Calculated properties

Q: What does PBE+D3(BJ) give for the (0001) surface plane of beta-Si₃N₄ [P6₃/m] (4.4 Å slab)?
A: The theoretical minimum direct band gap is 1.366 eV.
As measured, bulk Si3N4 (c (cubic), Fd-3m) has a band gap of 4.8 eV.

Q: What does HSE06@PBE give for the (1 1 0) surface plane of zincblende GaN (6.4 Å slab)?
A: The theoretical minimum direct band gap is 2.737 eV.
When bulk GaN (F-43m) is measured, the band gap is 3.28 eV.

Q: What does PBE0@PBE give for the (112̄0) surface plane of CaSrSTe [R3m] (4.4 Å slab)?
A: The theoretical minimum direct band gap is 3.895 eV.

Task: estimate the HSE06@PBE result for a sheet of 1T-SnSe2 [P-3m1] (1 layer).
Answer: theoretical minimum direct band gap 1.757 eV
Experimentally, bulk SnSe2 (CdI2 type, P-3m1) has a smallest direct gap of 1.97 eV (single crystal, 77 K, allowed direct transitions, optical absorption edge).

Task: estimate the HSE03 result for the (112̄0) surface plane of Pt₂Ti₂GeSi [R3m] (8.3 Å slab) (remark: doubtful: the step to a band edge, which was taken from another method's bands, may not hold here).
Answer: theoretical minimum direct band gap 0.336 eV

Q: What does HSE06@PBE give for alpha-GeTe [R3m]?
A: The theoretical minimum direct band gap is 1.028 eV.

Task: estimate the PBE+D3 result for an ultrathin sheet of BiSbSeTe₂ [R3m] (2L).
Answer: theoretical minimum direct band gap 0.502 eV

Task: estimate the HSE06@PBE result for the (0 0 1) surface plane of orthorhombic-I HfO₂ [Pbca] (15.1 Å slab).
Answer: theoretical minimum direct band gap 5.185 eV
Measurements on bulk HfO2 (monoclinic, P21/c) find a smallest direct gap of 5.61 eV (powder, 300 K, diffuse reflectance).

Task: estimate the r²SCAN result for the (11-20) surface of wurtzite SiGe [P63mc] (11.9 Å film, hydrogen-capped).
Answer: theoretical minimum direct band gap 1.736 eV

Task: estimate the PBE+D4 result for the (112̄0) surface plane of Al₃Ga₂As₄Sb [R3m] (8.1 Å slab).
Answer: theoretical minimum direct band gap 1.262 eV

Q: What does optB88-vdW give for the (10-10) surface of wurtzite GaAs [P63mc] (10.4 Å film)?
A: The theoretical minimum direct band gap is 0.887 eV.
In experiments on bulk GaAs (F-43m), the band gap is 1.42 eV (300 K, bulk).

Q: What does LDA give for the (112̄0) surface plane of Pb₂SeTe [R3̄m] (4.4 Å slab)?
A: The theoretical minimum direct band gap is 1.374 eV.
In the lab, bulk PbSe0.5Te0.5 (alloy, Fm-3m) shows a band gap of 0.3 eV (300 K, optical gap).

Task: estimate the PBE+D3(BJ) result for the (1 1 0) surface plane of H₄NBr phase IV (14.0 Å slab).
Answer: theoretical minimum direct band gap 3.748 eV

Q: What does HSE06 give for the (1 0 0) surface plane of ZrS₂ [Pca2₁] (6.4 Å slab)?
A: The theoretical minimum direct band gap is 2.188 eV.

Task: estimate the r2SCAN+rVV10 result for the (1 0 0) surface plane of AlKF₄ [I4̄m2] (11.0 Å slab).
Answer: theoretical minimum direct band gap 7.360 eV

Q: What does HSE06@PBE give for MoSSe [C2/m]?
A: The theoretical minimum direct band gap is 1.804 eV.

Task: estimate the HSE06@PBE result for the (0 1 0) surface plane of SnSiO₄ [Cmmm] (13.0 Å slab).
Answer: theoretical minimum direct band gap 3.184 eV

Q: What does HSE06@PBE give for the (112̄0) surface plane of AlGa₃N₄ [P3m1] (4.8 Å slab)?
A: The theoretical minimum direct band gap is 2.524 eV.
When AlGa3N4 (alloy, P63mc) is measured, the band gap is 3.95 eV (film, 106 nm, 300 K, spectroscopic ellipsometry).

Q: What does HSE06@PBE give for the (112̄0) surface plane of wurtzite CdS [P6₃mc] (4.1 Å slab)?
A: The theoretical minimum direct band gap is 3.289 eV.
As measured, bulk CdS (wurtzite, P63mc) has a band gap of 2.42 eV (at Γ).

Q: What does GGA-PBE give for the (1 1 1) surface plane of β-Mg₂Si (7.3 Å slab)?
A: The theoretical minimum direct band gap is 1.575 eV.
Measurements on bulk Mg2Si (fluorite, Fm-3m) find a smallest direct gap of 2.1 eV (Γ15 to Γ1 transition, from optical spectra).

Task: estimate the GGA-PBE result for Pb3SSeTe [P3m1].
Answer: theoretical minimum direct band gap 0.340 eV

Task: estimate the SCAN result for the (0 0 1) surface plane of MgO (8.5 Å slab).
Answer: theoretical minimum direct band gap 4.218 eV
When bulk MgO (rock-salt, Fm-3m) is measured, the band gap is 8.0 eV (approximate value).

Task: estimate the LDA result for GaIn₅Se₆ [Cm].
Answer: theoretical minimum direct band gap 0.241 eV

Q: What does HSE06@PBE give for a (100) film of RbGaF4 (about 7 Å thick (on the ordered crystal's own axes), with Br for the outermost F)?
A: The theoretical minimum direct band gap is 5.492 eV.